{"compound": "rhombohedral potassium metaantimonate (KSbO3)", "space_group": "R-3", "system": "silver-for-potassium substitution (AgK), site fraction 1/8", "method": "HSE06", "computed widest gap near the Fermi level [eV]": 3.707, "computed gap between filled and empty levels [eV]": 3.707}
{"compound": "trigonal MgCd2SeTe2", "space_group": "P3m1", "system": "bismuth-for-tellurium substitution (BiTe) (next to 4 Cd), site fraction 1/8", "method": "r2SCAN", "remark": "doubtful: the moment doesn't fit the electron count, so bands are partly filled on this k-mesh", "computed widest gap near the Fermi level [eV]": 0.641, "computed gap between filled and empty levels [eV]": 0.000}
{"compound": "cubic Ga4As3P", "space_group": "P-43m", "method": "HSE06@PBE", "computed widest gap near the Fermi level [eV]": 1.583, "computed gap between filled and empty levels [eV]": 1.583, "experiment": "Ga4As3P (alloy, F-43m): band gap = 1.72 eV (film, photoluminescence)"}
{"compound": "La2Zr2O7", "space_group": "Fd-3m", "method": "HSE06@PBE", "computed widest gap near the Fermi level [eV]": 5.714, "computed gap between filled and empty levels [eV]": 5.714}
{"compound": "scheelite calcium wolframate", "system": "molybdenum-for-tungsten substitution (MoW), site fraction 1/4", "method": "HSE06@PBE", "computed widest gap near the Fermi level [eV]": 5.462, "computed gap between filled and empty levels [eV]": 5.462}
{"compound": "rhombohedral FeScO3", "space_group": "R32", "method": "PBEsol0", "computed widest gap near the Fermi level [eV]": 4.801, "computed gap between filled and empty levels [eV]": 4.801, "largest spin moment on one atom [μB]": 3.947, "experiment": "FeScO3 (R3c): ordered moment = 3.71 μB (for Fe, 5 K, neutron powder diffraction)"}
{"compound": "monoclinic Ge5SiN8", "space_group": "Pm", "system": "neutral germanium vacancy (VGe) (site 1 of 5), 28 atoms per supercell", "method": "r2SCANh", "computed widest gap near the Fermi level [eV]": 1.098, "computed gap between filled and empty levels [eV]": 1.083, "net spin moment of the cell [μB]": 4, "largest spin moment on one atom [μB]": 0.668}
{"compound": "Li4Zn4AsP3", "space_group": "P-43m", "system": "Sn substituting for As, 1 in 4", "method": "PBE+D3(BJ)", "computed widest gap near the Fermi level [eV]": 0.715, "computed gap between filled and empty levels [eV]": 0.000}